Simulation summary

r²SCAN predicts that TaW (Imma) has a ratio of the second-greatest to the greatest of the three principal plasma energies of 0.97, a share of sunlight that a flat surface absorbs of 37 %, a transmittance of daylight through a film 10 nm thick of 22 %, a plasmonic quality −ε1/ε2 at 633 nm of 0.06, a reflectance at 633 nm of 56 % and a contrast of the reflectance between polarisations at 633 nm of 0 points.
r²SCAN predicts that Sn3AgK(116) surface (No. 107) has a surface energy of 0.47 J/m².
phonons alone in r2SCAN, at 300 K predicts that Ca2Pd2Ge (Fdd2) has a mean free path of electrons at 300 K in r2SCAN, with any correction for spin-orbit coupling of 9.5 nm and a phonon-limited resistivity at 300 K of 74.02 μΩ cm.
r²SCAN predicts that the (112) surface of ScHf2Ga3 (Imm2) has a surface energy of 1.62 J/m².
time-dependent r2SCAN gives Ba2MnSe3 (Pnma) a main peak of electron energy loss by TDDFT of 23.7 eV.
Ziman's formula (on r2SCAN's electron-phonon coupling, with PBEsol's spin-orbit correction) gives WTi3C4 (No. 166) a rise of the phonon-limited resistivity with temperature at 300 K in r2SCAN, with any correction for spin-orbit coupling of 0.412 % per K.
AMSET without the carriers' screening of phonons (r2SCAN's bands fitted to HSE06's, with spin-orbit coupling) predicts that Bi4Te3Se3 (No. 160) has a share of polar phonons in the pure crystal's scattering of holes at 600 K of 89 %, a ratio of the best axis's peak power factor with holes at 600 K by AMSET to the worst axis's at that doping of 2.8, a peak power factor with holes at 600 K by AMSET along the best axis of 8.2 μW/(cm K²), a conductivity with 10¹⁹ holes per cm³ at 600 K by AMSET of 51 S/cm and a mobility with 10¹⁹ holes per cm³ at 600 K by AMSET of 14 cm²/(V s).
r²SCAN gives Ir2Co5(20-1) surface (No. 12) a surface energy of 2.42 J/m².
r²SCAN predicts that Ag4Pd6Mg5Si16 (No. 216) has a formation energy of -0.17 eV per atom.
r²SCAN predicts that Rb3Cd7 (Cmmm) has a formation energy of -0.06 eV per atom.
phonons alone in PBEsol, with the spins held in order, at 300 K gives Ni2Gd (No. 227) a phonon-limited mean free path of electrons at 300 K of 10.4 nm and a phonon-limited resistivity at 300 K of 24.62 μΩ cm.
r2SCAN+rVV10 gives SnNa4O4 (No. 2) a volume of 14.6 Å³ per atom. Measurements on SnNa4O4 (P-1) find a volume of 15.05 Å³/atom (293 K, diffraction).
r²SCAN predicts that BaLa2PdO5 (P4/mbm) has a lattice thermal conductivity along a at 300 K by the Boltzmann equation in r2SCAN of 2.58 W/(m K), a lattice thermal conductivity along b at 300 K by the Boltzmann equation in r2SCAN of 2.58 W/(m K), a lattice thermal conductivity along c at 300 K by the Boltzmann equation in r2SCAN of 2.58 W/(m K), a free path beyond which half of the heat is carried at 300 K by the Boltzmann equation in r2SCAN of 5.4 nm, a mean lattice thermal conductivity with one isotope of each element at 300 K by the Boltzmann equation in r2SCAN of 2.59 W/(m K) and a share of the heat-carrying phonons' scattering that is by four-phonon collisions at 300 K by the Boltzmann equation in r2SCAN of 12.6 %.
r2SCAN, of the electrons alone, at long wavelengths gives ZnLi2S2 (No. 156) a birefringence of 0.031 and a refractive index of 2.178.
r2SCAN+U gives γ-FeLiO2 a volume of 8.9 Å³ per atom.
r²SCAN predicts that CrZr5Sb2 (No. 140) has a density of 7.21 g/cm³, an energy above competing phases of 33 meV/atom, a cohesive energy of 5.16 eV/atom and a states at Fermi level of 0.75 per eV per atom.
r2SCAN, with independent particles gives Fe2YGe2 (No. 139) (gap: HSE06, wavelength: 365, period: 100, width: 30, height: 150) a film's refractive index n at 365 nm of 2.59 and a film's extinction coefficient k at 365 nm of 2.07.
r²SCAN gives chalcopyrite-type SnZnSb2(116) surface a surface energy of 0.56 J/m².
r²SCAN predicts that Zn2Pd2Sr(112) surface (No. 139) has a work function of 3.49 eV.
Slack's formula on r2SCAN's elastic constants predicts that Zr3GeO8 (I-42m) has a lattice thermal conductivity at 300 K by Slack's formula of 3.47 W/(m K).
r2SCAN with the coupling to phonons predicts that Hf4N3 (No. 12) has a Sommerfeld coefficient γ in r2SCAN of 8.31 mJ/(mol K²).
r²SCAN gives PtPb2O6 (No. 58) a volume of 13.9 Å³ per atom.
r²SCAN predicts that pyrite-type RhSe2 has a bulk modulus of 123 GPa.
AMSET without the carriers' screening of phonons (r2SCAN's bands fitted to HSE06's, with spin-orbit coupling) gives W3TeO12 (No. 1) a mobility of electrons at 900 K by AMSET of 6 cm²/(V s), a peak power factor with electrons at 900 K by AMSET of 3.4 μW/(cm K²), a Seebeck coefficient with 10¹⁹ electrons per cm³ at 900 K by AMSET of -363 μV/K, a peak figure of merit with electrons at 900 K for an assumed lattice of 0.22, a mobility of electrons at 900 K by AMSET along the second-best axis of 6 cm²/(V s) and a rate at which polar phonons scatter electrons in the pure crystal at 900 K of 407.2 per ps.